Q: What does DFT-LDA give for Ga<sub>4</sub>InP<sub>4</sub>Sb [R3m]?
A: The volume is 22.3 Å³/atom.

When Fe (Im-3m) is measured, the volume is 11.78 Å³/atom (diffraction).
Q: What does optB86b-vdW give for bcc Fe?
A: The volume is 11.0 Å³/atom.